Crystal  Space group  System  Method  Remark  V/N [Å³/atom]  experiment
ordered BeCd0.5Zn0.5Te2  #82  -  GGA-PBEsol  -  26.0  -
AlBiInP  #25  -  HSE  -  28.4  -
Al5Cu  #12  -  EAM (force field)  -  15.9  -
sinoite (N2OSi2)  -  (100) in-plane biaxial strain of +0.8%  r²SCAN+D3(BJ)-ATM  -  11.9  unstrained N2OSi2 (Cmc21): volume = 11.76 Å³/atom (diffraction)
CdCu2Se5Zn2  #160  -  GGA-PBEsol  -  22.2  -
CoCuNiSn2  #156  (11-20) in-plane biaxial strain of -2%  CHGNet 0.3.0 (machine-learned potential)  -  15.9  -
BrF4Li  #82  -  r²SCAN  -  15.1  -
ordered Ga0.5Al0.5P0.5Sb0.5  #25  -  r²SCAN  -  24.5  -
ScV2N3  Immm  -  r²SCAN  -  9.4  -
AsBePSn  #24  -  r²SCAN  -  21.0  -
MgYAu2  Fm-3m  -  SCAN  -  20.1  -
Ti3Cu4  I4/mmm  -  EAM (force field)  doubtful: it relaxed to a cell whose proportions differ from the given one's by over 8%  14.4  volume = 13.86 Å³/atom (diffraction)
MgZnO2  Cmmm  -  r²SCAN  -  12.3  -
PdIn  Pm-3m  +2% biaxial strain in the (111) plane  WC  -  17.6  -
CO3Rb  #167  (11-20) in-plane biaxial strain of -3.6%  PET-OMat-S (machine-learned potential)  -  20.5  unstrained CO3Rb (P21/c): volume = 15.37 Å³/atom (diffraction)
MgSe2Zr  #194  -  GGA-PBEsol  -  19.8  -
Li4Zn4AsP3  Cm  -  r²SCAN+D3(BJ)-ATM  -  15.1  -
CdI2-type I2V  #164  -  LDA  -  29.3  -
MgSb2  #71  -  PET-MAD-S 1.6 (machine-learned potential)  -  26.2  -
As2F2O6Ti  #164  -  SevenNet-l3i5+D3(BJ) (machine-learned potential)  -  14.4  -
ordered Hf0.5Zr0.25Ti0.25O2  #35  (001) in-plane biaxial strain of +1.2%  r²SCAN+rVV10  -  12.2  -
La4Lu2O9  P3m1  -  GGA-PBEsol  -  14.8  -
AgRh2Y3  #123  -  PET-OMAD-S (machine-learned potential)  -  20.5  -
MoPdZr2  #123  -  PET-MAD-S 1.6 (machine-learned potential)  -  18.7  -